Sc2InGaN4 (space group P21/m), Ti substituting for Ga, 1 in 4; DFT (PBEsol); calculated maximum bandgap in the neighbourhood of the Fermi energy: 1.116 eV; calculated electronic gap between occupied and empty levels: 0.000 eV
MoSSe (space group #187), neutral point defect V_S, 24 atoms per supercell; HSE06 hybrid DFT; calculated maximum bandgap in the neighbourhood of the Fermi energy: 0.492 eV; calculated electronic gap between occupied and empty levels: 0.492 eV; vs experiment: MoSSe (P3m1): optical gap 1.78 eV (film, 1 layer, 0 K, photoluminescence of the neutral exciton)
ordered Hf0.5Zr0.5SiO4 (space group #119), neutral point defect O_i, 36 atoms per supercell; DFT (PBE); calculated maximum bandgap in the neighbourhood of the Fermi energy: 3.828 eV; calculated electronic gap between occupied and empty levels: 3.828 eV
stannite Cu2CdSnS4 (space group I-42m); PBE0 (remark: doubtful); calculated maximum bandgap in the neighbourhood of the Fermi energy: 1.715 eV; vs experiment: band gap 1.41 eV
wurtzite LiF; PBEsol+D3(BJ); calculated maximum bandgap in the neighbourhood of the Fermi energy: 7.654 eV; calculated electronic gap between occupied and empty levels: 7.654 eV; vs experiment: LiF (Fm-3m): band gap 13.6 eV (direct)
Zn2MgS3 (space group #156); HSE06@PBE; calculated maximum bandgap in the neighbourhood of the Fermi energy: 3.535 eV; calculated electronic gap between occupied and empty levels: 3.535 eV
InAlBN3 (space group Cm); HSE06@PBE; calculated maximum bandgap in the neighbourhood of the Fermi energy: 1.984 eV; calculated electronic gap between occupied and empty levels: 1.984 eV
CaCsH3 (space group #166), point defect Na_Ca, (111) biaxial strain ε∥ = -1% (ordered-cell indexing), 1 of 7 sublattice sites; DFT-LDA; calculated maximum bandgap in the neighbourhood of the Fermi energy: 2.648 eV; calculated electronic gap between occupied and empty levels: 0.000 eV
SrAg4CdO4 (space group C2); DFT (PBE); calculated maximum bandgap in the neighbourhood of the Fermi energy: 0.541 eV; calculated electronic gap between occupied and empty levels: 0.541 eV
MgZn5O6 (space group Cm), Sn substituting for Zn (site 1 of 5), 1 in 15; DFT (PBEsol); calculated maximum bandgap in the neighbourhood of the Fermi energy: 1.166 eV; calculated electronic gap between occupied and empty levels: 1.166 eV
MoW2S4Se2, 2D form; PBEsol+U; calculated maximum bandgap in the neighbourhood of the Fermi energy: 1.632 eV; calculated electronic gap between occupied and empty levels: 1.632 eV
AuRbIBr2 (space group #2); r2SCAN meta-GGA; calculated maximum bandgap in the neighbourhood of the Fermi energy: 1.387 eV; calculated electronic gap between occupied and empty levels: 0.439 eV
ordered PbS0.75Se0.25 (space group #166), point defect Te_Se, substituted fraction x = 1/4; HSE06 hybrid DFT; calculated maximum bandgap in the neighbourhood of the Fermi energy: 0.694 eV; calculated electronic gap between occupied and empty levels: 0.694 eV
W3MoS4Se4 (space group Pmm2), neutral W-on-S antisite (next to 1 Mo and 2 W), 24-atom cell; HSE06 hybrid DFT (remark: doubtful); calculated maximum bandgap in the neighbourhood of the Fermi energy: 0.706 eV
wurtzite AlP, neutral point defect O_i, 48 atoms per supercell; DFT (PBE); calculated maximum bandgap in the neighbourhood of the Fermi energy: 1.862 eV; calculated electronic gap between occupied and empty levels: 1.862 eV; vs experiment: undoped AlP (F-43m): band gap 2.45 eV (300 K, indirect)
B20 RuSi; HSE06@PBE; calculated maximum bandgap in the neighbourhood of the Fermi energy: 0.785 eV; calculated electronic gap between occupied and empty levels: 0.785 eV; vs experiment: band gap 0.31 eV (activated resistivity)
wurtzite MgTe (space group #186), neutral point defect V_Te, 36-atom supercell at -0.5% (0001) epitaxial strain; DFT (PBE); calculated maximum bandgap in the neighbourhood of the Fermi energy: 1.543 eV; calculated electronic gap between occupied and empty levels: 1.543 eV; vs experiment: undoped MgTe (β, wurtzite, P63mc): band gap 3.49 eV (direct)
SiC (space group #119), point defect In_Si, 1-in-16 doping, with -1.2% equibiaxial strain parallel to (001); HSE06 hybrid DFT; calculated maximum bandgap in the neighbourhood of the Fermi energy: 1.825 eV; calculated electronic gap between occupied and empty levels: 0.000 eV; vs experiment: undoped SiC (6H, P63mc): band gap 2.86 eV (300 K)
SnHfS4 (space group #164), point defect P_S (next to 3 Hf), substituted fraction x = 1/16; PBE+D3(BJ); calculated maximum bandgap in the neighbourhood of the Fermi energy: 0.447 eV; calculated electronic gap between occupied and empty levels: 0.000 eV
ordered Hf0.5Zr0.5S2 (space group #164), neutral point defect S_i, 36 atoms per supercell; HSEsol; calculated maximum bandgap in the neighbourhood of the Fermi energy: 1.038 eV; calculated electronic gap between occupied and empty levels: 1.038 eV
ScGe2SbTe5 (space group #156), neutral point defect V_Te (next to 6 Ge), 36 atoms per supercell; DFT-LDA (remark: doubtful); calculated maximum bandgap in the neighbourhood of the Fermi energy: 0.354 eV
ordered Si0.5Ge0.5 (space group #156); PW91; calculated maximum bandgap in the neighbourhood of the Fermi energy: 0.363 eV; calculated electronic gap between occupied and empty levels: 0.363 eV; vs experiment: Si0.5Ge0.5 (alloy, amorphous): optical gap 1.43 eV (film, hydrogenated a-Si,Ge:H, about 50 at.% Ge, magnetron sputtered, Tauc plot)
ordered Sc0.6In0.2Al0.2N (space group #160), neutral point defect Al_Sc (site 3 of 3), 30 atoms per supercell; r²SCANh; calculated maximum bandgap in the neighbourhood of the Fermi energy: 2.316 eV; calculated electronic gap between occupied and empty levels: 2.316 eV
2H-MoSe2, point defect Sb_Mo, substituted fraction x = 1/8; vdW-DF-C09; calculated maximum bandgap in the neighbourhood of the Fermi energy: 0.247 eV; calculated electronic gap between occupied and empty levels: 0.000 eV; vs experiment: undoped MoSe2 (P63/mmc): band gap 1.1 eV (indirect)